Simulation summary

## Sc3InO6 (Pc)
MACE-MPA-0 (machine-learned potential) results
cell volume per atom: 11.9 Å³ per atom

## Pt6GeGa2 (P-6)
DFT-r2SCAN results
cell volume per atom: 15.4 Å³ per atom

## In2Ga2AlSb2As3 (Cm)
MACE-MPA-0 (machine-learned potential) results
cell volume per atom: 28.2 Å³ per atom

## Ga4AlAs5 (I-4)
PET-OMat-S (machine-learned potential) results
cell volume per atom: 23.8 Å³ per atom

## gamma-copper(I) bromide (F-43m)
PET-MAD-S 1.6 (machine-learned potential) results
cell volume per atom: 22.5 Å³ per atom
experiment: volume = 23.09 Å³/atom (diffraction)

## HfWO4 (P21/c)
DFT (LDA) results
cell volume per atom: 11.5 Å³ per atom

## In2TeSe (Cm)
MACE-MPA-0+D3(BJ) (machine-learned potential) results
cell volume per atom: 32.5 Å³ per atom

## MoReNi4 (C2/m)
PET-OMat-S (machine-learned potential) results
cell volume per atom: 12.2 Å³ per atom